Computed values

Within DFT (LDA), a neutral hydrogen vacancy in γ-H$_{4}$NI (48-atom host supercell) is found to have a total magnetization of the cell of 1 Bohr magnetons and a largest single-site spin moment (m$_{max}$) of 0.465 Bohr magnetons.
Within r2SCAN+SOC, Sc2AsSb (P4/mmm) is found to have a DOS near E$_{F}$ (about ±0.4 eV) of 0.136 states/eV per atom.
Within DFT-HSE06, orthorhombic La$_{3}$YBi$_{2}$Sb$_{2}$ (Cmmm, #65) is found to have a DOS near E$_{F}$ (about ±0.4 eV) of 0.093 states/eV per atom.
Measurements on bulk Ta2O5 (Amm2) find a band gap of 4.0 eV (powder, diffuse reflectance). Within DFT-HSE06, B-Ta$_{2}$O$_{5}$(0 0 1) (8.0 Å slab) is found to have a computed min. direct gap of 4.423 eV.
Within vdW-DF2, the (110) surface of Hf2Zr3N5 (I4/mmm) (9.1 Å film) is found to have a computed bandgap of 0.00 eV.
Ti3Pt2NiGe3 (Imm2) was studied in MACE-MPA-0 (machine-learned potential) (remark: without LO-TO splitting), where its top zone-centre optical mode equals 256 cm-1.
The (001) surface of RbSrCl3 (Pnma) (15.2 Å film) was studied in r2SCAN+SOC, where its computed bandgap equals 5.46 eV.
Within r2SCAN+rVV10, monoclinic SrO$_{2}$(0 1 0) (C2/c, #15) (5.7 Å slab) is found to have a surface energy of 1.40 J/m².
Within PET-OMat-S (machine-learned potential), monoclinic Ta$_{4}$VS$_{8}$ (Cm, #8) is found to have a ΔH$_{f}$ of -0.99 eV atom⁻¹.
Within Stillinger-Weber (force field), rhombohedral ordered Cd$_{0.4}$Zn$_{0.6}$S$_{0.4}$Se$_{0.6}$ (R3m, #160) is found to have a G$_{H}$ of 34.27 GPa, an E$_{Hill}$ of 87.86 GPa, a C11 of 116.2 GPa, a C12 of 44.68 GPa, a C13 of 40.81 GPa and a C33 of 119.8 GPa.
Within DFT-PBEsol, a substitutional gold impurity at the palladium site in tetragonal PtPd$_{2}$In (P4/mmm, #123) (6.25% Au-doped) is found to have a DOS near E$_{F}$ (about ±0.4 eV) of 0.733 states/eV per atom.
monoclinic SnGeO$_{3}$ (P2$_{1}$/c, #14) was studied in DFT (LDA), where its computed min. direct gap equals 1.864 eV.
Within DFT-HSE06, orthorhombic Ba$_{2}$CuZn(1 1 0) (Amm2, #38) (9.8 Å slab) is found to have a computed bandgap of 0.00 eV.
A neutral rhodium-on-sodium antisite defect in rhombohedral NaRhSe$_{2}$ (R-3m, #166) (28-atom host supercell) was studied in PBEsol+DMFT, where its largest persistent d-electron local moment in the paramagnet equals 1.482 Bohr magnetons and its largest instantaneous d-electron local moment equals 1.702 Bohr magnetons.
Within DFT-HSE06, triclinic ordered Mg$_{0.5}$Zn$_{0.125}$Cd$_{0.375}$S (P1, #1) is found to have an atomic volume of 23.3 Å³ per atom.
Within DFT-HSE06, a neutral C vacancy (site 2 of 4) in HfTa5C6 (P4/mmm) (48-atom cell) is found to have a DOS near E$_{F}$ (about ±0.4 eV) of 0.249 states/eV per atom.